[PBE] strontium iron arsenide (SrFe₂As₂) (space group I4/mmm), (101) facet, 3.7 Å film (remark: doubtful): electron affinity (EA) = 4.1 eV
[PBEsol] Pt2Si (space group I4/mmm), neutral Pt-on-Si antisite, 24-atom cell, Si-rich: energy of formation = 5.0 eV
[r2SCAN] MgZnO₂ (space group P3m1), neutral vacancy on the zinc sublattice (site 2 of 2), 32-atom cell: net spin magnetic moment per cell = 2 μ_B, largest on-site spin moment = 0.406 μ_B
[PET-MAD-S 1.6 (machine-learned potential)] tetraindium tritelluride (In₄Te₃) (space group R3̄m), lead at the indium position (next to 6 Te), 1 in 16: ΔE_sub = -0.2 eV
[PBE] V₂CoNiSiGe (space group I2₁2₁2₁): ΔHf = -0.4 eV/atom
[LAK] InAlPSb (space group P3m1): computed largest energy gap near the Fermi level = 0.773 eV, computed highest occupied to lowest unoccupied eigenvalue gap = 0.773 eV
[PBE] InAl2N3 (space group Cmc21), (110) surface, 9.8 Å film: E_vac − E_VBM = 5.4 eV
[PBEsol] WGeSi, (100) film, about 8 Å thick, with C for the outermost Ge: density of states within about 0.2 eV of the Fermi energy = 0.468 states/eV per atom
[MACE-MPA-0 (machine-learned potential)] RuNiSi₄ (space group P4/mmm), (101) facet, 12.7 Å film: surface energy per unit area = 1.1 J/m^2
[PBE] InGaNAs (space group P3m1) (remark: without LO-TO splitting): maximum zone-center phonon frequency (no LO-TO splitting) = 466 cm-1
[PET-OMat-S (machine-learned potential)] Fe₃CoPtNi (space group P3m1): elastic stiffness constant C44 = 46.02 GPa, Poisson's ratio from the Hill-averaged bulk and shear moduli = 0.364, isotropic aggregate VP = 4.740 km/s, aggregate shear-wave velocity VS = 2.192 km/s, elastic-constant Debye temperature TD = 319.1 K
[r2SCAN+rVV10] PtNiAl₃ (space group P3m1): ΔHf = -0.8 eV/atom
[r2SCAN] CrPS4 (space group C2/m), sheet, 1 layer: net magnetic moment μ = 0.5 μ_B/atom
[WC] Fe₂SeTe (space group P6̄m2), (112̄0) facet, 8.0 Å film: density of states within about 0.2 eV of the Fermi energy = 1.548 states/eV per atom, spin polarization around the Fermi energy = -35.70 %, largest on-site spin moment = 2.717 μ_B
[revPBE] Ga₂AlAs₂Sb (space group P3m1), tellurium at the arsenic position (next to 3 Al and 1 Ga), 1 in 8 (remark: doubtful: it includes the strain energy of another functional's geometry): ΔE_sub = 0.6 eV
[PBE0@PBE] PbSnSSe (space group R3m), (112̄0) facet, 4.2 Å film: electron affinity (EA) = 2.9 eV
[LDA] CuAl (space group Pm3̄m): V/N = 13 Å³/atom; vs experiment: CuAl (C2/m): volume 14.03 Å³/atom (diffraction)
[PBEsol] Al₄BAs₄Sb (space group Cm): bulk modulus B0 = 74 GPa
[LDA] InGaSSe (space group R3m), freestanding sheet, 2 layers (remark: doubtful): E_vac − E_VBM = 6.3 eV
[LDA] In₂Ga₂AsSb₃ (space group P1), cadmium at the gallium position (next to 4 Sb), 1 in 8: computed highest occupied to lowest unoccupied eigenvalue gap = 0.000 eV
[PBE+D3(BJ)] 1T-platinum(IV) selenide (space group P3̄m1), freestanding sheet, 1 layer: cleaving energy = 0.6 J/m^2
[PBEsol] InGaAl₄P₆ (space group Cm): computed band gap = 1.4 eV
[HSE06@PBE] Ga₄AlP₅ (space group Imm2), (100) facet, 3.9 Å film: E_vac − E_VBM = 6.2 eV
[PBEsol] KCo2In9 (space group P6/mmm): density of states within about 0.4 eV of the Fermi energy = 0.377 states/eV per atom